Task: estimate the LAK result for Rb4Mg2SnSi (space group No. 38).
Answer: cell volume per atom 40.8 A^3/atom

Task: estimate the DFT (r2SCAN) result for Ag2P2O7 (space group No. 12).
Answer: cell volume per atom 12.6 A^3/atom

Q: What does hybrid DFT (HSE06) give for Ta5WRu6 (space group No. 71)?
A: The cell volume per atom is 15.5 A^3/atom.

Q: What does PET-OMAD-S (machine-learned potential) give for SnGe2Si5 (space group Pmm2)?
A: The cell volume per atom is 22.2 A^3/atom.

Q: What does DFT (PBEsol) give for Gd2YMn4Sn4 (space group No. 71) (remark: not the ground state)?
A: The cell volume per atom is 20.9 A^3/atom.

Q: What does PET-OMat-S+D3(BJ) (machine-learned potential) give for NbSeSH (space group No. 160) (-4.5% uniaxial strain along [11-20])?
A: The cell volume per atom is 15.1 A^3/atom.

Task: estimate the DFT (PBEsol) result for TlCuO2 (space group No. 194) (-1.5% biaxial strain in the (0001) plane).
Answer: cell volume per atom 15.0 A^3/atom

Task: estimate the DFT (r2SCAN) result for Y4Ga3Sn (space group No. 25).
Answer: cell volume per atom 24.8 A^3/atom

Q: What does r²SCAN+D3(BJ) give for NbTe2 (space group No. 42)?
A: The cell volume per atom is 27.2 A^3/atom.
In experiments on NbTe2 (C2/m), the volume is 26.20 Å³/atom (diffraction).

Q: What does DFT (r2SCAN) give for Sc5Ag4Al (space group No. 123) (-0.75% biaxial strain in the (100) plane)?
A: The cell volume per atom is 19.7 A^3/atom.

Q: What does DFT (r2SCAN) give for PbGeAs2 (space group P-4m2)?
A: The cell volume per atom is 29.3 A^3/atom.

Q: What does DFT (PBEsol) give for InAl2 (space group P-3m1) (-2% biaxial strain in the (0001) plane)?
A: The cell volume per atom is 19.0 A^3/atom.